Calculated properties

orthorhombic PbSi4C [Imm2] / GGA-PBEsol / calculated bandgap: 0.00 eV
tetragonal CrPt5 [P4/mmm] / r²SCAN / wavenumber of the lowest-lying optical phonon at the Brillouin zone centre (negative if imaginary): 51.54 cm-1
monoclinic PtSiO3 [C2/m] / rSCAN (remark: doubtful: it includes the strain energy of another functional's geometry) / formation energy from the elements: -1.75 eV atom⁻¹
hexagonal Mo4GaC2As [P-6m2] / GGA-PBEsol / K0: 216 GPa
tetragonal ScMnNi2 [P4/mmm] / HSE / volume per atom: 14.5 Å3/atom
Na2Al2S3Te [C2] / SevenNet-0+D3(BJ) (machine-learned potential) / volume per atom: 23.4 Å3/atom
orthorhombic WAlO4 [Cmmm], -3% axial strain in the [001] direction / GGA-PBEsol (remark: without LO-TO splitting) / maximum zone-center phonon frequency (no LO-TO splitting): 876 cm-1
Sr2AuAs [Fm-3m] / r²SCAN / wavenumber of the lowest-lying optical phonon at the Brillouin zone centre (negative if imaginary): 63.87 cm-1
orthorhombic cesium lead bromide [Cmcm] / GLLB-SC / calculated bandgap: 4.72 eV
cubic MgYCo4 [F-43m] / PET-OMat-S (machine-learned potential) / wavenumber of the lowest-lying optical phonon at the Brillouin zone centre (negative if imaginary): 124.7 cm-1
gamma''-NbNi3 [I4/mmm] / PET-OMat-S (machine-learned potential) / volume per atom: 12.4 Å3/atom [experimental value: volume = 12.14 Å³/atom (diffraction)]
Ba4Tl3InBi3As [Cm] / r²SCAN / volume per atom: 38.8 Å3/atom